Simulation summary

formula  symmetry  system  functional  remark  result  observed
MgBeSi2P4  #82  -  PBEsol  -  lowest optical phonon frequency at Γ (imaginary shown as negative) 130.8 cm^-1  -
SnZnS2  #166  -  r2SCAN  -  density of states N(E) averaged over approximately E_F ± 0.2 eV 0.061 states/eV per atom  -
Mg4ScAg3  #229  -  HSE06  doubtful: it includes the strain energy of another functional's geometry  E_form -0.08 eV per atom  -
YAlO3  #26  -  HSE06  -  calculated smallest direct gap 6.108 eV  -
Al7P2Bi3Sb2  #160  -  PET-MAD-S 1.6 (machine-learned potential)  -  lowest optical phonon frequency at Γ (imaginary shown as negative) 27.96 cm^-1  -
IrPt3Rh4  #166  at 4.5 GPa  HSE03  -  calculated E_g 0.00 eV  -
zinc-blende GaN  F-43m  +1.2% biaxial strain in the (110) plane  PBEsol  -  volume per atom 11.6 Å³ per atom  unstrained GaN (P63mc): volume = 11.52 Å³/atom (diffraction)
Cd2SSe  #115  -  r2SCAN  -  volume per atom 27.1 Å³ per atom  -
Mg2TiO4  #12  -  r²SCAN+D3(BJ)  -  lowest optical phonon frequency at Γ (imaginary shown as negative) -165.8 cm^-1; average electronic part of the relative permittivity 3.849; long-wavelength index of refraction (isotropic average) 1.962  Mg2TiO4 (cubic, Fd-3m): refractive index = 1.959 (at 589 nm)
Au2AgSi  #166  -  MACE-MPA-0 (machine-learned potential)  doubtful: it relaxed to a cell whose proportions differ from the given one's by over 8%; without LO-TO splitting  highest optical phonon frequency at Γ 272 cm^-1  -
InAl3Sb2P2  #156  +1.5% uniaxial strain along [1-100]  r2SCAN  -  strain-induced change in total energy 1.744 meV per atom; longitudinal stress in uniaxial tension (+) or compression (−) 1.428 GPa  -
Sc5YO9  #157  -  r²SCAN0  -  volume per atom 11.3 Å³ per atom  -
Sc4Al3GaO12  P-1  -  vdW-DF-C09  doubtful: it includes the strain energy of another functional's geometry  E_form -3.44 eV per atom  -
Cd5S4Te  #119  -  PBEsol  -  calculated E_g 0.44 eV  CdS0.8Te0.2 (alloy): optical gap = 2.0 eV (film, direct allowed transition, Tauc plot)
B19 TiPd  Pmma  +2.25% shear strain between [001] and [100]  OFR2  -  density of states N(E) averaged over approximately E_F ± 0.2 eV 1.096 states/eV per atom; Fermi velocity averaged over the Fermi surface 3.108 10⁵ m/s; strain-induced change in total energy 0.786 meV per atom; shearing stress 0.819 GPa  -
Ba2LiAuAs2  P-6m2  -  HSE06  -  E_form -1.08 eV per atom  -
Cd3Zn3S2Te4  #8  +1% biaxial strain in the (001) plane  HSE06  -  calculated E_g 1.05 eV  -
Hf2Nb2Al3  P6/mmm  -  LDA  -  density of states N(E) averaged over approximately E_F ± 0.2 eV 0.855 states/eV per atom  -
InBN2  #115  -  PBEsol  -  volume per atom 9.9 Å³ per atom  -
Li3PSSe3  #8  -  HSE06  -  volume per atom 22.1 Å³ per atom  -
ZrHfGe2Sb2  #99  -  PBEsol  -  stiffness matrix element C33 223.9 GPa; stiffness matrix element C44 87.25 GPa; polarization-averaged intraband plasma energy 4.432 eV; basal-plane Drude plasma energy ħω_p 5.143 eV; orientation-averaged ρλ product 18.17 10⁻¹⁶ Ω m²; bulk resistivity × MFP, basal plane 13.55 10⁻¹⁶ Ω m²  -
Ba2YTaO6  C2/m  -  HSE06  -  E_form -3.34 eV per atom  -
RuNiSi2  #99  -  r2SCAN  -  density 7.331 g/cm^3; average distance from each atom to its closest neighbor 2.328 Å; a 3.104 Å; lattice parameter c 5.075 Å; mean Ru-site bond distance (CN = 6) 2.458 Å  -
BiN2F5  #71  -  rVV10  doubtful: the differences between the cells may be largely numerical noise or rounding; without LO-TO splitting  highest optical phonon frequency at Γ 2323 cm^-1  -